| Formula | Symmetry | System | lab value | Method | Result |
|---|---|---|---|---|---|
| tetragonal MgMn3Ni4 | P4/mmm, tetragonal | - | - | DFT (r2SCAN) | energy of formation -0.25 eV per atom |
| Sc2RhIr11Sn2B2 | Pmm2 | - | - | DFT (r2SCAN) | density 16.42 g/cm³; energy above competing phases 42 meV/atom; cohesive energy 6.65 eV/atom; states at Fermi level 0.33 per eV per atom |
| orthorhombic AgCu2In3 | Pmma, orthorhombic | - | - | DFT (r2SCAN) | net moment 0.00 μB per atom |
| trigonal In2O4Zn3 | P-3m1, trigonal | no spin | - | DFT (r2SCAN) | energy of formation -1.37 eV per atom |
| Hf3Ti4Fe16Sb | P-43m | - | - | DFT (r2SCAN) | largest atomic moment 2.53 μB; magnetisation 1.03 T; size of the spin polarisation at Fermi level 15 % |
| orthorhombic CsFeO2 | - | - | - | hybrid DFT (HSE06) | energy of formation -1.74 eV per atom |
| tetragonal SeTi | P4/nmm, tetragonal | - | SeTi (P63/mmc): volume = 17.06 Å³/atom (diffraction); SeTi (phase not stated): formation enthalpy = -222 kJ/mol (298.15 K, provisional value, uncertainty 42 kJ/mol, phase homogeneity range uncertain, calorimetry) | the learned potential PET-MAD, at its own relaxed structure and not DFT's | volume in a learned potential, at its own relaxed structure 24.72 Å³ per atom; formation energy in a learned potential, at its own relaxed structures -0.990 eV per atom; energy above rivals in a learned potential, at its own relaxed structures 317 meV per atom |
| tetragonal Ni2Pd5Sn | P4/mmm, tetragonal | u: 5.0, double counting: fixed, bands: r2scan, kelvin: 600 | - | r2SCAN+DMFT at 600 K with U = 5 eV and a fixed double counting | magnetic ions' share of the states at the poorer edge of the gap by DMFT, taken as 0 if there is no gap or a wide band sets it 0.00 % |
| rhombohedral HgSSe3Zn3 | R3m, rhombohedral | - | - | DFT (r2SCAN) | net moment 0.00 μB per atom |
| monoclinic Bi2CsO6V | Cc, monoclinic | - | - | G₀W₀@r2SCAN (with r2SCAN's spin-orbit coupling added) | calculated least direct gap by G0W0 with spin-orbit coupling 4.57 eV; calculated excess of the least direct gap over the band gap by G0W0 with spin-orbit coupling 0.09 eV |
| SrAl | P4/nmm | - | - | the learned potential PET-MAD, at its own relaxed structure and not DFT's | volume in a learned potential, at its own relaxed structure 33.37 Å³ per atom; formation energy in a learned potential, at its own relaxed structures -0.195 eV per atom; energy above rivals in a learned potential, at its own relaxed structures 68 meV per atom |
| rhombohedral CNi2 | R-3m, rhombohedral | - | - | DFT (r2SCAN) | density 7.67 g/cm³; energy above competing phases 215 meV/atom; cohesive energy 5.42 eV/atom; states at Fermi level 0.72 per eV per atom |
| MnS | P63/mmc | - | MnS (Fm-3m): formation enthalpy = -214 kJ/mol (298 K, thermochemical tables) | r2SCAN+rVV10 | energy of formation -1.11 eV per atom |
| triclinic AsSc3Se6 | P-1, triclinic | - | - | r2SCAN+rVV10 | density 4.63 g/cm³; energy above competing phases 5 meV/atom; cohesive energy 4.70 eV/atom |
| Rb3SeS2 | Pbam | - | - | r2SCAN+rVV10 | energy of formation -1.11 eV per atom |
| Mg5Ni2O8 | P-3m1 | - | - | hybrid DFT (HSE06) | calculated band gap 2.10 eV |
| Mn2PdGa8 | P4/mmm | (201) surface | - | DFT (r2SCAN) | surface energy 1.25 J/m² |
| YCrS3 | R3c | - | - | DFT (r2SCAN) | largest atomic moment 2.77 μB; magnetisation 0.34 T; lead of parallel spins over the best other order 4 meV per magnetic atom |
| tetragonal F8HfPb | I-4m2, tetragonal | - | - | DFT (r2SCAN) | shear modulus 38 GPa; Young's modulus 99 GPa |
| tetragonal Cr2O4Th | I41/a, tetragonal | - | - | r2SCAN+U | bulk modulus 177 GPa |
| monoclinic O5Pd3Sn | C2/c, monoclinic | no spin | - | r2SCAN+rVV10 | energy of formation -0.85 eV per atom |
| Ruddlesden-Popper Sr2HfO4 | I4/mmm | - | - | the RPA on formation and cohesion (on r2SCAN's orbitals) | formation energy by the RPA -3.46 eV per atom; cohesive energy by the RPA 6.20 eV per atom |
| tetragonal FeSe2 | I-42d, tetragonal | - | FeSe2 (Pnnm): volume = 16.48 Å³/atom (50 K, diffraction) | DFT (r2SCAN) | volume 24.7 Å³ per atom |
| trigonal GeSb2Se6 | P-31m, trigonal | - | - | r2SCAN+rVV10 | net moment 0.00 μB per atom |
| Mg5CBi2 | C2/c | - | - | r2SCAN+rVV10 | calculated least direct gap 0.44 eV |
| CaV2O6 | Pbcn | - | - | hybrid DFT (HSE06) | calculated least direct gap 3.89 eV |
| orthorhombic CrN3Th2 | Immm, orthorhombic | - | - | DFT-PBEsol | shear modulus 116 GPa; Young's modulus 293 GPa |
| monoclinic AlS3Sr2 | P2/c, monoclinic | - | - | DFT (r2SCAN) | volume 25.6 Å³ per atom |
| BaMg5Bi4 | P-3m1 | - | - | r2SCAN+rVV10 | density 5.93 g/cm³; energy above competing phases 7 meV/atom; cohesive energy 2.69 eV/atom |
| orthorhombic In3La2N5 | Pmn21, orthorhombic | - | - | DFT (r2SCAN) | net moment 0.00 μB per atom |
| monoclinic CO4Tl4 | P21/m, monoclinic | - | - | DFT (r2SCAN) | density 8.16 g/cm³; cohesive energy 4.05 eV/atom |
| NiTaN2 | R-3m | double counting: following, bands: r2scan, kelvin: 600 | - | r2SCAN+DMFT at 600 K, paramagnetic | paramagnet's largest lasting local moment along one axis by DMFT 1.00 μB; largest instantaneous local moment along one axis by DMFT 1.15 μB |